ordered W0.5Mo0.5S2 (P-6m2), uniaxial [0001] strain of +3.6%
functional: optB88-vdW
cell volume per atom: 19.1 Å^3/atom

rubidium platinum sulfide (Rb2PtS2) (Immm), (001) biaxial strain, ε = -3%
functional: PET-OMAD-S (machine-learned potential)
cell volume per atom: 24.6 Å^3/atom
experimental value: unstrained Rb2PtS2 (Immm): volume 26.33 Å³/atom (diffraction)

ordered W0.5Mo0.5Se2 (Pmmn)
functional: GFN1-xTB (tight binding)
lowest zone-center optical phonon frequency (negative if imaginary): 20.86 1/cm

2H-SSeW
functional: r2SCAN+D3(BJ)
calculated E_gap: 1.05 eV
experimental value: SSeW (P3m1): optical gap 1.9 eV (film, 1 layer, 0 K, photoluminescence)

intermetallic LiPt (P-6m2)
functional: GGA-PBEsol
electronic density of states near the Fermi level (within about 0.2 eV): 0.303 states/eV per atom
average Fermi velocity: 8.643 10⁵ m/s
direction-averaged ωp: 6.704 eV
ωp (basal plane): 7.865 eV
ωp ∥ c: 3.332 eV
direction-averaged ρλ: 9.904 10⁻¹⁶ Ω m²

β-hafnium molybdate, (001) biaxial strain, ε = +2%
functional: HSE06@PBE
calculated E_gap: 4.66 eV

CsCl-type iron monoaluminide, (001) biaxial strain, ε = -1%
functional: CHGNet 0.3.0 (machine-learned potential)
cell volume per atom: 11.7 Å^3/atom
experimental value: unstrained FeAl (Pm-3m): volume 12.32 Å³/atom (diffraction)

intermetallic IrCo (P6_3/mmc), (0001) biaxial strain, ε = +1.2%
functional: DFT-LDA
remark: not the ground state
magnetic moment: 0.76 Bohr magnetons per atom